Computed values

When unstrained KTaO3 (Pm-3m) is measured, the highest zone-centre phonon is 543 cm⁻¹ (powder, 300 K, infrared reflectivity). At the DFT (PBEsol) level, perovskite potassium tantalate (+3.6% [001]/[110] shear strain) (remark: without LO-TO splitting) shows a highest phonon wavenumber at q = 0 (without LO–TO splitting) of 544 cm-1.
According to r2SCAN meta-GGA, tetragonal Ag2CdVTe4 [I-42m, No. 121] (-1% [001] uniaxial strain) has a net magnetic moment μ of 0.13 μB per atom.
At the r2SCAN meta-GGA level, monoclinic Ba2CoGe [Cm, No. 8] (remark: doubtful) shows a net magnetic moment μ of 0.26 μB per atom.
According to DFT (PBEsol), hexagonal CaRh3InGe [P-6m2, No. 187] has a resistivity–mean free path product in the basal plane of 32.07 10⁻¹⁶ Ω m², a ρλ product along [001] of 5.382 10⁻¹⁶ Ω m², a Hill-averaged Poisson ratio of 0.336, a longitudinal sound velocity v_l (polycrystalline) of 4.873 km/s, a transverse sound velocity v_t of the polycrystalline aggregate of 2.425 km/s and a Debye temperature (elastic) of 308.0 K.
At the r2SCAN meta-GGA level, rock salt scandium monoselenide [Fm-3m, No. 225] ((001)-plane biaxial strain: +2%) shows an electronic density of states near the Fermi level (within about 0.2 eV) of 0.640 states/eV per atom, a mean magnitude of the group velocity on the Fermi surface of 6.310 10⁵ m/s, an elastic strain energy of 11.19 meV/atom and an average of the two in-plane principal stresses (tension taken as positive) of 4.107 GPa.
At the DFT (PBEsol) level, rhombohedral ScAgSeTe [R-3m, No. 166] (under 1 GPa) shows an atomic volume of 23.5 Å³/atom.
At the HISS+SOC level, orthorhombic Ti4C3Si [Pmm2, No. 25] shows a calculated band-gap energy of 0.00 eV.
At the HSE06 hybrid DFT level, WAl [P4/mmm] shows a lowest zone-center optical phonon frequency (negative if imaginary) of 190.9 cm-1.